Computed values

When tetragonal hafnium zirconium nitride (HfZr2N3) [I4/mmm] is calculated with GGA-PBE, the atomic volume is 12.0 Å^3/atom. When orthorhombic lead zirconium ruthenium oxide (Pb2ZrRuO6) [Pmm2] is calculated with GGA-PBE, the ΔEf is -1.70 eV atom⁻¹. We ran PBE+D3(BJ) on trigonal calcium cadmium antimonide (CaCd2Sb2) [P-3m1] and found that its atomic volume is 28.2 Å^3/atom. In the lab, it shows a volume of 28.44 Å³/atom (diffraction). When rhombohedral calcium lanthanum tin oxide (CaLaSn2O6) [R32] is calculated with AM05, the N(E) within ~0.2 eV of EF is 0.117 states/eV per atom. When monoclinic nickel aluminum fluoride (NiAlF5) [C2/m] ((001) plane strained biaxially by +1.6%) is calculated with PBEsol+U, the highest spin moment of any atom is 1.815 μ_B, the strain energy per atom is 5.136 meV/atom and the average in-plane normal stress (+ tensile, − compressive) is 4.304 GPa. When half-Heusler LiZnP is calculated with SCAN, the hole effective mass (harmonic mean over directions) is 0.242 m0. When Sn2GeTe3 [P-3m1] is calculated with GGA-PBE, the atomic volume is 30.8 Å^3/atom. We ran GGA-PBE on tetragonal S1 Se1 Zn2 [P-4m2] (remark: doubtful: it includes the strain energy of another functional's geometry) and found that its ΔEf is -0.74 eV atom⁻¹. We ran GGA-PBEsol on monoclinic hafnium zirconium niobium nitride (HfZr2Nb2N5) [Cm] (uniaxial strain ε = -3% along [010]) and found that its cell parameter a is 10.63 Å, its b lattice parameter is 3.061 Å, its unit-cell parameter c is 7.875 Å, its mass per unit volume is 9.264 g/cm³, its average nearest-neighbour interatomic distance is 2.187 Å and its shortest Hf–neighbor distance in the first coordination shell is 2.154 Å. We ran SevenNet-0 (machine-learned potential) on cubic cadmium zinc sulfide (CdZn3S4) [P-43m] and found that its atomic volume is 21.6 Å^3/atom. We ran GGA-PBEsol on tetragonal intermetallic CrFePt3Ni3 [P-4m2] and found that its total magnetic moment per atom is 1.00 Bohr magnetons per atom. When tetragonal calcium cadmium oxide (CaCdO2) [P4/mmm] is calculated with MACE-MPA-0 (machine-learned potential), the atomic volume is 13.8 Å^3/atom. We ran PET-OMat-S (machine-learned potential) on orthorhombic intermetallic Mn3Fe5 [Cmm2] (under 12 GPa pressure) and found that its atomic volume is 10.3 Å^3/atom. We ran r²SCAN on rhombohedral C5 Si3 Ti2 [R3m] ((0001) plane strained biaxially by +1.2%) and found that its cell parameter a is 3.208 Å, its unit-cell parameter c is 39.15 Å, its mass per unit volume is 3.427 g/cm³, its average nearest-neighbour interatomic distance is 1.929 Å, its shortest C–neighbor distance in the first coordination shell is 1.859 Å and its maximum first-shell bond length around carbon is 2.091 Å. We ran GGA-PBE on a nanosheet of gallium sulfide (GaS) and found that its ionization energy is 6.28 eV. When orthorhombic Al1 B1 N2 [Pmc21] (uniaxial strain ε = +3% along [100]) is calculated with GGA-PBEsol (remark: without LO-TO splitting), the highest-frequency Γ mode without LO–TO splitting is 1010 cm^-1. When rocksalt NaBr [Fm-3m] ((001) plane strained biaxially by -1.2%) is calculated with GW (G0W0@LDA), the computed bandgap is 6.52 eV. As measured, unstrained NaBr (Fm-3m) has a band gap of 7.1 eV. When Al2NP [R3m] (-1.5% biaxial strain in the (0001) plane) is calculated with GGA-PBE, the atomic volume is 14.9 Å^3/atom. We ran r²SCAN+rVV10 on tetragonal strontium titanium oxide (SrTiO3) [P4mm] and found that its atomic volume is 11.9 Å^3/atom. Measurements on SrTiO3 (Pm-3m) find a volume of 11.85 Å³/atom (diffraction). We ran GGA-PBEsol on WC-type WN and found that its bulk modulus K is 406 GPa. As measured, WN (P-6m2) has a bulk modulus of 342 GPa (powder, hydrostatic volume compression). We ran PET-OMat-S (machine-learned potential) on hexagonal C1 N1 Ru1 W1 [P-6m2] and found that its atomic volume is 10.3 Å^3/atom. We ran HSE on tetragonal lead tin titanium oxide (Pb2SnTiO6) [P4/mmm] and found that its computed bandgap is 3.48 eV. When monoclinic sodium zinc hafnium oxide (Na2ZnHfO4) [C2/m] (shear strain of +1.2% between the [010] and [100] directions) is calculated with SevenNet-l3i5+D3(BJ) (machine-learned potential), the strain energy per atom is 0.248 meV/atom and the shear stress is 0.575 GPa. When alpha-LiH2N ((110) plane strained biaxially by -4.5%) is calculated with GGA-PBEsol (remark: without LO-TO splitting), the highest-frequency Γ mode without LO–TO splitting is 3409 cm^-1. As measured, unstrained LiH2N (I-4) has a highest zone-centre phonon of 3332 cm⁻¹ (asymmetric N-H stretch).